First-principles data

We ran r2SCAN on AlPt₅Nb₂ (Pmmm) and found that its crystallographic density D_x is 15.75 g/cm3, its mean nearest-neighbour (NN) spacing is 2.780 Å, its unit-cell edge length a is 3.952 Å, its lattice constant b is 3.987 Å, its c-axis lattice parameter is 7.950 Å and its mean bond length between the Pt site and its 12 nearest neighbours is 2.809 Å.

We ran SevenNet-l3i5 (machine-learned potential) on RhW₅Ti₆ (Immm) and found that its volume is 15.8 Å3/atom.

We ran SevenNet-0 (machine-learned potential) on Pt3Ni2GeSi4 (Amm2) (remark: doubtful: it relaxed to a cell whose proportions differ from the given one's by over 8%) and found that its volume is 14.7 Å3/atom.

We ran PET-OMat-S+D3(BJ) (machine-learned potential) on CdMg₂I₆ (C2/m) and found that its E_f is -1.20 eV/atom.

When C₁₂H₁₁Cl₃CoN₆ (P1̄) (at 0.5 GPa) is calculated with PBEsol+DMFT, the largest local d moment surviving at long times in the paramagnet is 2.832 μ_B and the largest instantaneous d-electron local moment is 2.865 μ_B.

When Mn₂O₃ (R3̄) (-3% biaxial strain in the (0001) plane) is calculated with r2SCAN, the maximum local spin moment is 4.680 μ_B. Measurements on unstrained Mn2O3 (Pbca) find an ordered moment of 3.1 μB (for Mn, 2 K, neutron powder diffraction).

We ran rev-vdW-DF2 on NiPt₃Se₈ (R3̄m) and found that its E_f is -0.32 eV/atom.

We ran r2SCAN on Cu₂LuSi (Cmcm) and found that its E_f is -0.47 eV/atom.

We ran r2SCAN on a two-dimensional (2D) nanosheet of Ga₂Sb₂STe₅ (remark: doubtful) and found that its E_vac − E_CBM is 4.68 eV.

We ran PBEsol on Ni₅Ru₄ (I4/mmm) and found that its c33 is 423.1 GPa, its c44 is 165.9 GPa, its Hill-averaged Poisson ratio is 0.295, its polycrystalline longitudinal sound velocity is 6.383 km s⁻¹, its polycrystalline transverse sound velocity is 3.443 km s⁻¹ and its θ_D^el is 502.5 K.

We ran r2SCAN on Ba4NiTaO8 (Cmmm) and found that its crystallographic density D_x is 7.031 g/cm3, its mean nearest-neighbour (NN) spacing is 2.189 Å, its unit-cell edge length a is 5.739 Å, its lattice constant b is 13.20 Å, its c-axis lattice parameter is 5.720 Å and its mean bond length between the Ta site and its 6 nearest neighbours is 1.998 Å.

We ran PET-OMat-S (machine-learned potential) on AlCuAu₂Te₄ (C2) and found that its volume is 29.3 Å3/atom.